DFT results

1. 3R-niobium diselenide in R3m: optB88-vdW DOS within ~0.2 eV of EF 0.961 states/eV per atom, ⟨vF⟩ 2.240 10⁵ m/s
2. GaInNSb in P3m1: r²SCAN DOS within ~0.2 eV of EF 0.189 states/eV per atom
3. PbCdLi2 in Fm-3m, in the unit cell of Li2CdSb: r²SCAN DOS within ~0.2 eV of EF 0.318 states/eV per atom
4. SnCuNi2 in Ama2: GGA-PBEsol DOS within ~0.2 eV of EF 0.582 states/eV per atom
5. WC-type niobium nitride: GGA-PBEsol DOS within ~0.2 eV of EF 0.119 states/eV per atom, free-carrier plasma energy averaged over all directions 1.671 eV, ħω_p,ab 1.782 eV, ρ0λ averaged over transport directions 56.19 10⁻¹⁶ Ω m², ρλ figure of merit for basal-plane transport 50.30 10⁻¹⁶ Ω m², ρ0 × λ (∥ c) 73.38 10⁻¹⁶ Ω m² [experiment: NbN (Fm-3m): plasma energy 9.15 eV (film, Drude-Lorentz fit to a published dielectric function)]
6. Se (selenium) in C2/m, external pressure of 4.5 GPa: r2SCAN+D3(BJ) (remark: doubtful) DOS within ~0.2 eV of EF 0.098 states/eV per atom
7. Fe2B (diiron boride) in I4/mcm: r²SCAN DOS within ~0.2 eV of EF 0.459 states/eV per atom, near-EF spin polarization -55.02 %, maximum local spin moment 2.413 μB [experiment: ordered moment 1.9 μB (tetragonal CuAl2-type, for Fe)]
8. Al5Cu4Ag in C2/m, +3.6% uniaxial deformation along [010]: GGA-PBE DOS within ~0.2 eV of EF 0.231 states/eV per atom, E_strained − E_unstrained 7.975 meV per atom, uniaxial stress σ (positive in tension) 4.945 GPa
9. VTaS5 in Pmm2, [100], [010] shear strain component = +0.75%: LDA DOS within ~0.2 eV of EF 0.309 states/eV per atom, E_strained − E_unstrained 0.073 meV per atom, shearing stress 0.137 GPa
10. Fe2BiTiO6 in R3, external pressure of 3 GPa: GGA-PBE DOS within ~0.2 eV of EF 0.743 states/eV per atom, near-EF spin polarization 22.47 %, maximum local spin moment 3.593 μB
11. TiGe in Fm-3m: GGA-PBEsol DOS within ~0.2 eV of EF 0.313 states/eV per atom, ⟨vF⟩ 3.581 10⁵ m/s, shear modulus (VRH average) 29.53 GPa, Young's modulus (Voigt–Reuss–Hill average) 81.90 GPa, C11 277.6 GPa, C12 42.11 GPa
12. Ni2RuSi in Fm-3m: PBE+rVV10L DOS within ~0.2 eV of EF 1.185 states/eV per atom, ⟨vF⟩ 1.720 10⁵ m/s